Calculated properties

When AsFS5 (P1, triclinic) is calculated with HSE06+D3(BJ), the calculated band gap is 1.78 eV.

We ran HSE06 on C2Hf3Si2Ti (P3m1, trigonal) and found that its calculated band gap is 0.00 eV.

We ran HISS on F3KLi2 (Immm, orthorhombic) (-1.6% biaxial strain in the (010) plane) and found that its calculated band gap is 10.80 eV.

We ran HSE06 on AgV3 (Cmmm, orthorhombic) (on the lattice of V3Zn) and found that its calculated band gap is 0.00 eV.

We ran LDA on C2F6O3 (P-1, triclinic) (at 4.5 GPa) and found that its calculated band gap is 4.61 eV.

Experimentally, ZnSe (wurtzite, P63mc) at ambient pressure has a band gap of 2.8 eV (0 K, direct). When wurtzite zinc selenide (at 3 GPa) is calculated with PBE0, the calculated band gap is 3.19 eV.

When Al2CuW (P4/mmm, tetragonal) is calculated with HSE06, the calculated band gap is 0.00 eV.

We ran HSE12 on Ca2CdNSb (P4/mmm, tetragonal) and found that its calculated band gap is 0.00 eV.

We ran HSE06+D3(BJ) on Cl2La2SeTe (Pmm2, orthorhombic) and found that its calculated band gap is 2.82 eV.

We ran optB86b-vdW on HfTa2WO10 (P4mm) (+3.6% shear strain between [110] and [001]) and found that its calculated band gap is 1.82 eV.

We ran HSE06+D3(BJ) on AsBGaN (P-6m2, hexagonal) and found that its calculated band gap is 0.42 eV.

We ran LDA on Al2AsB3P4 (R3m, rhombohedral) and found that its calculated band gap is 0.26 eV.

When unstrained CdSe (sphalerite, F-43m) is measured, the band gap is 1.7 eV (300 K, direct). We ran HSE06 on zinc-blende cadmium selenide (-3% biaxial strain in the (111) plane) and found that its calculated band gap is 1.45 eV.

We ran v2-sregTM on Ga2TeS (P63mc) (+1.6% biaxial strain in the (0001) plane) and found that its calculated band gap is 0.96 eV.

We ran PBEsol on K2Na2O4Si (C2/m, monoclinic) and found that its calculated band gap is 0.62 eV.

When PdF4 (Fdd2) (+2.4% biaxial strain in the (001) plane, other dimensions held) is calculated with HISS, the calculated band gap is 3.92 eV.

When CsIO6Pt (P312, trigonal) is calculated with r2SCAN+D3(BJ)-ATM, the calculated band gap is 2.54 eV.

When Ge2MoTi3 (P-3m1, trigonal) is calculated with PBEsol, the calculated band gap is 0.00 eV.

When AgInSe4Si (I-4, tetragonal) is calculated with DD-r2SCANH, the calculated band gap is 2.54 eV.

We ran HSE06 on SrCa3S4 (P4/mmm) and found that its calculated band gap is 3.42 eV.

We ran r2SCAN on AgO4PSr (I-4, tetragonal) (on the lattice of CaAgPO4) and found that its calculated band gap is 2.71 eV.

When MgLa2Hg3 (P4/mmm) is calculated with r2SCAN, the calculated band gap is 0.00 eV.

In the lab, unstrained Ba2O6SbSc (Fm-3m) shows a band gap of 4.2 eV (powder, diffuse reflectance). We ran HSE06 on Ba2O6SbSc (Fm-3m, cubic) (+0.75% biaxial strain in the (001) plane) and found that its calculated band gap is 5.19 eV.

When CaMgAl2 (Fm-3m) (on the lattice of CaMgIn2) is calculated with HSE06, the calculated band gap is 0.00 eV.

When Cd3SeTe4Zn2 (I-4m2, tetragonal) is calculated with SG4, the calculated band gap is 0.75 eV.

We ran LDA on Ga2MgSr (Fm-3m, cubic) and found that its calculated band gap is 0.00 eV.

We ran HSE12 on Al2AsIn3Sb4 (R3m, rhombohedral) (at 0.5 GPa) and found that its calculated band gap is 0.57 eV.

When As2ScV2Zr (I4mm, tetragonal) is calculated with PBEsol, the calculated band gap is 0.00 eV.

We ran MS1 on Hg5S5TeZn (Cm, monoclinic) (remark: doubtful: the gap is so narrow that the bands may be crossed or inverted) and found that its calculated band gap is 0.08 eV.

We ran optB88-vdW on N2Y3 (P-3m1, trigonal) and found that its calculated band gap is 0.00 eV.

When AlP3SiSr (P2_1, monoclinic) is calculated with BLYP, the calculated band gap is 1.79 eV.

When Al2CuZr (P4/mmm, tetragonal) is calculated with optB88-vdW, the calculated band gap is 0.00 eV.